Formula	Symmetry	System	experiment	Functional	Remark	Result
ordered In1.5Al0.5AsBi	P3m1, #156	-	-	DFT-PBEsol	-	bulk elastic modulus 45 GPa
Ga2Se3 (gallium(III) selenide)	I4_1md, #109	(001) biaxial strain, ε_∥ = +2.4%, ε_⊥ = 0	-	DFT-PBEsol	-	strain energy E_s 7.131 meV/atom; half-trace of the in-plane stress tensor (compression negative) 1.635 GPa
GaCsSe2	C2, #5	-	-	PET-OMAD-S (machine-learned potential)	-	lowest zone-center optical phonon frequency (negative if imaginary) 20.14 1/cm
HgPt3O6	Cmmm, #65	-	-	DFT (r2SCAN)	-	lowest zone-center optical phonon frequency (negative if imaginary) 71.69 1/cm; directionally averaged lattice thermal conductivity κ_L at 300 K 32.17 W/(m·K); Tr(κ_L)/3 at 300 K with zero isotopic mass variance 32.66 W/(m·K)
MoLi2NaF6	R-3, #148	ε = +3% along [0001], all other strain components zero	-	hybrid DFT (HSE06)	-	lowest zone-center optical phonon frequency (negative if imaginary) 93.35 1/cm
AuNbTiTa	P4mm, #99	-	-	DFT (r2SCAN)	-	lowest zone-center optical phonon frequency (negative if imaginary) 97.26 1/cm
Ti3PtSe8	P-3m1	on the lattice of Hf3PtSe8	-	r²SCAN+rVV10	doubtful: the gap is so narrow that the bands may be crossed or inverted	theoretical band-gap energy 0.1 eV
ordered Al0.25In0.75N	P-43m, #215	-	-	PET-OMAD-S (machine-learned potential)	-	directionally averaged lattice thermal conductivity κ_L at 300 K 60.27 W/(m·K); Tr(κ_L)/3 at 300 K with zero isotopic mass variance 61.03 W/(m·K)
InCuAuHf	F-43m, #216	-	-	PET-OMat-S (machine-learned potential)	-	volume per atom 18 Å^3/atom
ordered Mo2Sn0.5Ge0.5C	P-6m2, #187	same cell size and shape as Mo4AlGeC2	-	DFT (r2SCAN)	-	ab-plane electron-phonon resistivity at 300 K 32.76 uOhm cm; e-ph resistivity at 300 K (I ∥ c) 146.4 uOhm cm; EPC constant λ 0.849; electron mean free path λ (300 K) 2.717 nm
B2NP	P3m1, #156	-	-	PET-OMAD-S (machine-learned potential)	without LO-TO splitting	maximum zone-center phonon frequency (no LO-TO splitting) 964 1/cm
ZrSrN2	R-3m, #166	+2.4% (0001) biaxial strain	-	hybrid DFT (HSE06)	-	volume per atom 15 Å^3/atom
AuPdZr2	P4/mmm, #123	-	-	MS-PBEl	-	volume per atom 19 Å^3/atom
Nb3Hf4	I4/mmm, #139	-	-	PET-OMat-S (machine-learned potential)	without LO-TO splitting	maximum zone-center phonon frequency (no LO-TO splitting) 164 1/cm
Sc3CoPt2	P4/mmm	-	-	DFT-PBEsol	-	magnetization M 0.1 μB/atom
KBiIn2I5Cl	P1	-	-	DFT-PBEsol	-	volume per atom 43 Å^3/atom
ZnIr2Y3	P4/mmm, #123	same cell size and shape as Y3Ir2Au	-	DFT-PBEsol	doubtful	density of states N(E) averaged over approximately E_F ± 0.2 eV 0.521 states/eV per atom
ordered Cd0.8Zn0.2Se0.2Te0.8	I-4m2, #119	-	-	SOGGA	-	formation enthalpy -0.4 eV/atom
Mn2Hg2SeTe3	P3m1	-	-	DFT-PBEsol	not the ground state	density of states N(E) averaged over approximately E_F ± 0.2 eV 0.206 states/eV per atom; spin polarisation near the Fermi level -53.86 %; G_Hill 11.31 GPa; aggregate Young's modulus Y (VRH) 31.21 GPa; elastic stiffness c11 59.03 GPa; elastic stiffness c12 37.48 GPa
AlB2-type zirconium diboride	P6/mmm, #191	-	volume 10.18 Å³/atom (diffraction)	rev-vdW-DF2	-	volume per atom 10 Å^3/atom
AgCa2LiI6	R3, #146	-	-	DFT (r2SCAN)	-	conduction-band effective mass 0.49 m₀
AlLiRb2F6	P-3m1, #164	-1% (11-20) biaxial strain	-	hybrid DFT (HSE06)	-	lowest zone-center optical phonon frequency (negative if imaginary) 38.06 1/cm
SrZrBi2O8	C2/m	-	-	DFT-PBEsol	doubtful: it relaxed to a cell whose proportions differ from the given one's by over 8%	volume per atom 14 Å^3/atom
ordered In0.5Al0.5Se	C2/m, #12	same cell size and shape as InAlS2	-	PET-OMAD-S (machine-learned potential)	-	lowest zone-center optical phonon frequency (negative if imaginary) 31.39 1/cm
Pd2Ni4ZnCd5	I4/mmm	at 4.5 GPa	-	LDA (VWN)	-	theoretical band-gap energy 0.0 eV
delta-Al3Pd2	-	-	-	MACE-MPA-0 (machine-learned potential)	-	lowest zone-center optical phonon frequency (negative if imaginary) 124.5 1/cm
Ir2CaSiGe	I4mm, #107	(100) biaxial strain, ε_∥ = +2%, ε_⊥ = 0	-	WC	-	density of states N(E) averaged over approximately E_F ± 0.2 eV 0.275 states/eV per atom
ordered Ga1.5Al0.5PN	Cmm2, #35	-	-	DFT (r2SCAN)	-	bulk elastic modulus 125 GPa
BiZnI	Cmcm, #63	same cell size and shape as ZnSbI	-	r²SCAN+D3(BJ)	-	average nearest-neighbor distance ⟨d_NN⟩ 2.647 Å; Bi-site bond length averaged over the 4 nearest neighbours 2.790 Å
RhAsTe	P2_13, #198	same cell size and shape as RhAsSe	-	DD-RSH-CAM+SOC	-	theoretical band-gap energy 0.8 eV
InBP2	Pmc2_1, #26	-	-	PBEsol+D3(BJ)	-	volume per atom 17 Å^3/atom
zinc-blende cadmium sulfide	-	+3% (111) biaxial strain	unstrained CdS (F-43m): volume 24.81 Å³/atom (diffraction)	Stillinger-Weber (force field)	-	volume per atom 26 Å^3/atom